{"formula": "CdZn3STe3", "sg": "No. 6", "xc": "r2SCAN meta-GGA", "calculated widest gap in the density of states around EF [eV]": 1.361, "calculated E_gap (HOMO-LUMO) [eV]": 1.361}
{"formula": "cobalt nickel silicide CoNiSi", "sg": "No. 62", "xc": "r2SCAN+rVV10", "V/N [Å³ per atom]": 10.4}
{"formula": "silver zinc telluride AgZnTe2", "sg": "No. 122", "case": "(110)-oriented surface, film thickness 6.6 Å", "xc": "DFT (PBEsol)", "work function φ [eV]": 5.50}
{"formula": "Pb5SnS2Te4", "sg": "No. 6", "case": "Bi_Pb (site 3 of 5), 1/10 substitution", "xc": "DFT-LDA", "calculated widest gap in the density of states around EF [eV]": 0.251, "calculated E_gap (HOMO-LUMO) [eV]": 0.000}
{"formula": "intermetallic Nb4W3 (010)", "sg": "No. 8", "case": "film thickness 8.0 Å", "xc": "r2SCAN meta-GGA", "work function φ [eV]": 3.84}
{"formula": "plutonium nickel carbide PuNiC2", "sg": "No. 38", "xc": "HSE06 hybrid DFT", "calculated bandgap [eV]": 0.00}
{"formula": "strontium zinc oxide Sr2ZnO3", "sg": "No. 71", "case": "P_O (next to 1 Zn), 1/15 substitution", "xc": "r2SCAN+D4", "net spin magnetisation per cell [μ_B]": 1, "largest local magnetic moment (spin contribution) [μ_B]": 0.365}
{"formula": "hexagonal Gd2O2S", "sg": "P-3m1", "case": "(10-11) surface, 11.8 Å film", "xc": "HISS", "calculated bandgap [eV]": 1.25, "lab value": "bulk Gd2O2S (P-3m1): optical gap 4.6 eV (roughly, at an unstated temperature)"}
{"formula": "ZrNbTe4", "sg": "C2/m", "case": "sheet, 1 layer", "xc": "r2SCAN+D3(BJ)", "E_form [eV atom⁻¹]": -0.64}
{"formula": "Al2B4SbPAs4", "sg": "No. 8", "xc": "PET-OMAD-S (machine-learned potential)", "E_form [eV atom⁻¹]": 0.02}
{"formula": "intermetallic Zr2AuAl2 (100)", "sg": "No. 127", "case": "film thickness 19.7 Å", "xc": "WC", "work function φ [eV]": 3.44}
{"formula": "tantalum telluride Ta5Te2", "case": "Sb_Ta (next to 13 Ta and 1 Te) in a sheet, 1/20 substitution", "xc": "r2SCAN+SOC", "DOS near EF (about ±0.4 eV) [states/eV per atom]": 0.562}
{"formula": "radium yttrium molybdenum oxide Ra2YMoO6", "sg": "No. 225", "xc": "HSE06 hybrid DFT", "DOS near EF (about ±0.2 eV) [states/eV per atom]": 0.335}
{"formula": "calcium zinc germanide CaZnGe", "sg": "No. 194", "case": "Ni_Zn, 1/8 substitution", "xc": "r2SCAN meta-GGA", "unit-cell parameter a [Å]": 4.208, "lattice parameter c [Å]": 8.429, "avg. dopant–NN distance (3 neighbors) [Å]": 2.339, "volume change per atom [%]": -0.358}
{"formula": "Cs2Al2P2O9", "sg": "No. 2", "case": "neutral V_Al, pure-element reservoirs, 45-atom supercell", "xc": "HSE06 hybrid DFT", "remark": "doubtful: it includes the strain energy of another functional's geometry", "formation energy [eV]": 13.58}
{"formula": "W7Cr6", "sg": "R-3m", "case": "(10-11) surface, 4.1 Å film", "xc": "HISS", "DOS near EF (about ±0.2 eV) [states/eV per atom]": 0.366, "spin polarization near the Fermi level [%]": 41.79, "largest local magnetic moment (spin contribution) [μ_B]": 3.740}
{"formula": "scandium nickel germanide Sc2Ni3Ge", "sg": "No. 194", "xc": "PET-OMat-S (machine-learned potential)", "E_form [eV atom⁻¹]": -0.66}
{"formula": "MgZrRhIn", "sg": "F-43m", "xc": "MN12-SX", "calculated widest gap in the density of states around EF [eV]": 0.855, "calculated E_gap (HOMO-LUMO) [eV]": 0.855}
{"formula": "intermetallic Hf4Fe", "case": "(100) slab, approximately 12 Å thick", "xc": "v2-sregTM", "magnetization M [Bohr magnetons per atom]": 0.03}
{"formula": "zinc iron selenide Zn26FeSe27", "sg": "No. 216", "xc": "GAM", "calculated widest gap in the density of states around EF [eV]": 0.977, "calculated E_gap (HOMO-LUMO) [eV]": 0.000}
{"formula": "ordered Ta1.75Nb0.25C", "sg": "No. 156", "xc": "PET-OMat-S (machine-learned potential)", "E_form [eV atom⁻¹]": -0.62}
{"formula": "intermetallic WRh2Cu", "sg": "No. 139", "xc": "DFT (PBEsol)", "θD from elastic constants [K]": 406.7}
{"formula": "Mo2VSe2Te4", "sg": "No. 156", "xc": "rVV10", "remark": "doubtful: the moment doesn't fit the electron count, so bands are partly filled on this k-mesh", "largest local magnetic moment (spin contribution) [μ_B]": 1.099}
{"formula": "Fe3Co5", "sg": "P3m1", "xc": "DFT (PBEsol)", "magnetization M [Bohr magnetons per atom]": 1.09}